DFT-r2SCAN run on NaPF₆ (space group #225) (remark: doubtful) finished: volume = 14.3 Å³ per atom [expt.: volume 13.79 Å³/atom (diffraction)]